Computed values

Sc4SbS3 [R-3m]; r²SCAN+rVV10; V/N: 19 Å3/atom
Cd5ZnO6 [C2/m]; r²SCAN; bulk modulus: 152 GPa
Mg3V2O8 [Cmce]; r²SCAN; κ_lat along the a axis at 600 K from the phonon Boltzmann equation in r2SCAN: 4.72 W m-1 K-1; component of the lattice thermal conductivity tensor along b at 600 K (DFT-r2SCAN, BTE): 4.33 W m-1 K-1; lattice thermal conductivity κ_L in the c direction at 600 K from the phonon BTE with the r2SCAN functional: 5.23 W m-1 K-1; mean free path above which phonons carry half of the heat at 600 K (Boltzmann transport, r²SCAN): 17.6 nm; direction-averaged phonon thermal conductivity of the isotopically pure crystal at 600 K from the Boltzmann transport equation with r2SCAN: 4.77 W m-1 K-1; fractional four-phonon contribution to the inverse lifetime of heat-carrying phonons at 600 K from Boltzmann transport theory at the r2SCAN level: 7.4 %
β-TeO3, (10-10) surface plane; r²SCAN; γ_surf: 1.4 J m-2
Cu2HgGeTeS3 [Cm]; HSE; V/N: 22 Å3/atom
A15 Mo3Ir, (210) surface plane; r²SCAN; vacuum work function: 4.5 eV
YBO3 [Cmcm]; a fit to the RPA's screening (on r²SCAN's bands); inverse range of the dielectric screening: 1.46 Å⁻¹
CaCuSF [P4/nmm]; PBEsol, with HSE06's band energies; acoustic phonon contribution to electron resistivity (to the nearest 5%): 0.00 %; momentum relaxation time τ_m of electrons: 18 fs; mobility of electrons along the most favourable axis, calculated with full matrix elements: 91 cm²/(V s); magnitude of the Seebeck coefficient at an electron concentration of 10¹⁸ cm⁻³ in that model: 320 μV K⁻¹; DOS effective mass m*_d of electrons with HSE06 band energies: 0.37 m₀; μ_e ⊥ c (tetragonal, trigonal or hexagonal): 91 cm²/(V s)
Cs2TeSe3 [P2_1/c]; r²SCAN+rVV10; shear modulus G: 5 GPa; elastic modulus: 13 GPa
Sr3(BO3)P [P6_3/mmc]; HSE; computed min. direct gap: 3.16 eV
Fe7O4(PO4)4 [P-1], gap: HSE06, wavelength: 589, thickness: 200; an independent-particle absorption spectrum (r²SCAN+U, shifted to HSE06's gap); computed energy of the absorption threshold above the fundamental gap: 0.00 eV; index of refraction at 589 nm: 1.85; birefringence at 589 nm: 0.784
YAgIn2 [Cmcm]; r²SCAN; formation energy from the elements: -0.4 eV per atom
Ga2GeO5 [P2_1/c]; HSE; computed electronic band gap: 4.5 eV
Sc2S3 [Fddd], (102) surface plane; r²SCAN; γ_surf: 0.7 J m-2
AgNiPd2O6 [C2/m]; Meep, on r²SCAN with the gap of HSE06; dense-line contrast of the mask: 98.2 %; mask-induced best-focus difference between two pitches: 5.7 nm
Ti2CN [R-3m]; r²SCAN with the coupling to phonons; electronic heat capacity coefficient calculated with r2SCAN, after any correction for spin-orbit interaction: 4.51 mJ/(mol K²)
HgBiAs [R3m]; r²SCAN, for the best-conducting or the mean polarisation (remark: above a zero of ε1 at 0.44 eV that is too damped to count); lowest plasmon energy ħω_p (highest-conductivity or averaged polarization): 12.04 eV
Ti6VO12 [R-3], (31-42) surface; r²SCAN; γ_surf: 1.1 J m-2
Ca3Pd4Ge4 [Immm]; r²SCAN; formation energy from the elements: -0.8 eV per atom
Tb2MnSe4 [Fd-3m]; HSE (remark: 4f levels left out); computed min. direct gap: 1.94 eV
Ti3GeC [Cmcm]; r²SCAN; V/N: 14 Å3/atom
A15 Ta3Sn; r²SCAN; V/N: 19 Å3/atom [expt.: volume 18.36 Å³/atom (diffraction)]
Zn2Sn2AsP3 [C2]; AMSET without the carriers' screening of phonons (r²SCAN's bands fitted to HSE06's, with spin-orbit coupling); AMSET-calculated electron mobility μ_e at room temperature: 4041 cm²/(V s); AMSET-predicted Seebeck coefficient α at room temperature for 10¹⁹ cm⁻³ electron doping: -74 μV K⁻¹; μ_e (AMSET, 300 K, second-best axis): 4197 cm²/(V s); intrinsic electron–polar-phonon scattering rate at room temperature: 3.9 per ps; Fröhlich scattering fraction for electrons in the impurity-free crystal at room temperature: 93 %; σ (AMSET, n_e = 10¹⁹ cm⁻³, T = 300 K): 1208 S/cm
Mg2CdZn2Te5 [C2], (30-1) surface plane; r²SCAN+rVV10; γ_surf: 0.4 J m-2